Computed values

## TaWC (P3m1)
DFT-r2SCAN results
lowest optical phonon at the zone centre (negative if imaginary): 137.3 cm⁻¹
resistivity from phonons at 300 K (in the basal plane): 13.18 μΩ cm
resistivity from phonons at 300 K (along c): 10.05 μΩ cm
electron-phonon coupling constant λ: 0.373
electrons' mean free path at 300 K: 9.600 nm

## rock-salt TiN (Fm-3m)
DFT-PBEsol results
remark: doubtful
resistivity at 300 K: 14.2 μΩ cm
measured: resistivity 25 μΩ cm (rock-salt)

## wurtzite ZnO, (0001) biaxial strain, ε = +3.6%
HSE06+D3(BJ) results
calculated band gap: 2.51 eV
measured: unstrained ZnO (P63mc): band gap 3.37 eV (powder, 10 K, photoluminescence)

## rhombohedral Al4C3 (R-3m), at 15 GPa
PET-OMAD-S (machine-learned potential) results
shear modulus (Hill average): 115.3 GPa
Young's modulus (Hill average): 294.2 GPa
elastic constant C11: 384.0 GPa
elastic constant C12: 194.9 GPa
elastic constant C13: 91.74 GPa
elastic constant C33: 448.6 GPa